Ba2CaSn3O9 in #164 by rigid-ion Morse (force field) → mean atomic volume 14 Å3/atom
Pb3HfTi2O9 in #65 by DFT (LDA) → mean atomic volume 12 Å3/atom
GaB7N4P4 in #25, 2 GPa by PBE+D3(BJ) → mean atomic volume 12 Å3/atom
hafnium disulfide in #14 by PET-MAD-S 1.6 (machine-learned potential) → mean atomic volume 20 Å3/atom
yttrium oxide in #167 by WC → mean atomic volume 14 Å3/atom [experimental value: Y2O3 (Ia-3): volume 14.91 Å³/atom (diffraction)]
Ge7Si3 in #160, -1% [11-20] uniaxial strain by Tersoff (force field) → mean atomic volume 22 Å3/atom
TaWGe4 in #65 by PET-OMAD-S (machine-learned potential) → mean atomic volume 15 Å3/atom
Al2AsPO8 in #16 by PBE+D3(BJ) → mean atomic volume 15 Å3/atom
TiMo in #65, +3% [001] uniaxial strain by MACE-MPA-0 (machine-learned potential) → mean atomic volume 16 Å3/atom
ScNbO4 in P-4m2 by MACE-MPA-0 (machine-learned potential) → mean atomic volume 11 Å3/atom
Cr3CuN in #221 by DFT-PBE (remark: doubtful: a missing or small moment may come from starting with too little spin, or none) → mean atomic volume 11 Å3/atom
half-Heusler MgAuSn in #216 by DFT (r2SCAN) → mean atomic volume 22 Å3/atom [experimental value: volume 21.95 Å³/atom (diffraction)]